Task: estimate the r²SCAN+rVV10 result for PbMgI4 (lead magnesium iodide) [P2/m].
Answer: cell volume per atom 38 Å³/atom

Task: estimate the r2SCAN result for Ag2MgO2 (silver magnesium oxide) [R-3m].
Answer: cell volume per atom 12 Å³/atom

Q: What does r2SCAN give for Sr2Al2C2O [R-3m]?
A: The cell volume per atom is 15 Å³/atom.

Task: estimate the r2SCAN result for ordered Na0.5Li0.5Pt2Al4 [R-3m].
Answer: cell volume per atom 17 Å³/atom

Task: estimate the r2SCAN result for AlZn3Ir4Os4Ta4 [P-43m].
Answer: cell volume per atom 15 Å³/atom

Task: estimate the r2SCAN result for WO3 [P4/nmm].
Answer: cell volume per atom 14 Å³/atom
In experiments on WO3 (P4/nmm), the volume is 13.83 Å³/atom (diffraction).

Task: estimate the r2SCAN result for Mg12Zn3InSe16 [R3m].
Answer: cell volume per atom 26 Å³/atom

Q: What does r²SCAN+rVV10 give for Ba4Pt2HfTiO12 [R3m]?
A: The cell volume per atom is 14 Å³/atom.

Q: What does r2SCAN give for NiCuGaGe [Pmc21]?
A: The cell volume per atom is 14 Å³/atom.

Task: estimate the r²SCAN+rVV10 result for Zn18La5Ba2NaSi6 [P4/mmm].
Answer: cell volume per atom 21 Å³/atom

Q: What does r²SCAN+rVV10 give for MgGeTe2 [R-3m]?
A: The cell volume per atom is 26 Å³/atom.

Q: What does r2SCAN give for PtTi15O32 [P1]?
A: The cell volume per atom is 11 Å³/atom.

Q: What does r²SCAN+rVV10 give for Sn7In9PTe15 [R-3m]?
A: The cell volume per atom is 30 Å³/atom.

Q: What does r²SCAN+U give for PbV2O7 (lead vanadium oxide) [P21]?
A: The cell volume per atom is 17 Å³/atom.

Q: What does r2SCAN give for CsPt8Si8 (cesium platinum silicide) [C2/m]?
A: The cell volume per atom is 19 Å³/atom.

Task: estimate the r2SCAN result for Ag2TiAl intermetallic [P2/m].
Answer: cell volume per atom 17 Å³/atom

Task: estimate the r2SCAN result for Sc8Hf2N9 (scandium hafnium nitride) [R-3m].
Answer: cell volume per atom 12 Å³/atom

Q: What does r2SCAN give for SrY2Zr6N9 [P-31m]?
A: The cell volume per atom is 13 Å³/atom.

Task: estimate the r2SCAN result for NaSrTiTaN4 [P4/nmm].
Answer: cell volume per atom 15 Å³/atom

Q: What does r2SCAN give for TiVInC [P63mc]?
A: The cell volume per atom is 14 Å³/atom.

Task: estimate the r2SCAN result for sodium wolframate [P-1].
Answer: cell volume per atom 16 Å³/atom
When Na2WO4 (Fd-3m) is measured, the volume is 13.59 Å³/atom (298 K, diffraction).

Task: estimate the r2SCAN result for NiTh2Si4Te2 [I4/mmm].
Answer: cell volume per atom 22 Å³/atom

Task: estimate the r2SCAN result for K7Cu6Au22 [C2/m].
Answer: cell volume per atom 21 Å³/atom

Task: estimate the r2SCAN result for NiRuPt4 [P3m1].
Answer: cell volume per atom 14 Å³/atom

Task: estimate the r²SCAN+rVV10 result for ordered NbPtIn0.75Ga0.25 [I-42m].
Answer: cell volume per atom 20 Å³/atom

Task: estimate the r2SCAN result for CaBaNI [R3m].
Answer: cell volume per atom 27 Å³/atom

Task: estimate the r2SCAN result for Zr5Ru4Si (zirconium ruthenium silicide) [P4/mmm].
Answer: cell volume per atom 17 Å³/atom

Task: estimate the r²SCAN+rVV10 result for Bi3AsTe3 [Pm].
Answer: cell volume per atom 34 Å³/atom

Task: estimate the r²SCAN+U result for NiMnAl2O6 (nickel manganese aluminum oxide) [R3].
Answer: cell volume per atom 9 Å³/atom

Task: estimate the r²SCAN+rVV10 result for Pd3Pb3Bi4 intermetallic [I422].
Answer: cell volume per atom 25 Å³/atom

Q: What does r²SCAN+rVV10 give for ordered Cd0.5Zn0.5BeTe2 [I-4]?
A: The cell volume per atom is 27 Å³/atom.

Q: What does r2SCAN give for BaPtZn [P63/mmc]?
A: The cell volume per atom is 26 Å³/atom.